Simulation summary

According to DFT (PBEsol), orthorhombic CuSbS2 (Amm2) has a heat of formation of -0.11 eV/atom. Experiment gives CuSbS2 (Pnma) a formation enthalpy of -126.9 kJ/mol (powder, 298 K, EMF with a Cu+ solid electrolyte).